LiBaH3 in Pm-3m
functional: DFT (PBEsol)
unit cell dimension a: 3.949 Å
D_calc: 3.972 g cm⁻³
⟨d_NN⟩: 2.138 Å
lab value: a = 4.023 Å (cubic inverse perovskite, powder, diffraction), density 3.756 g/cm³ (perovskite, X-ray powder diffraction)

GeSiO4 in P-421m
functional: DFT (PBEsol)
unit cell dimension a: 4.305 Å
lattice parameter c: 5.581 Å
D_calc: 5.289 g cm⁻³
⟨d_NN⟩: 1.795 Å
minimum first-shell coordination distance d_min of O: 1.779 Å
longest O bond length in the first coordination shell: 1.891 Å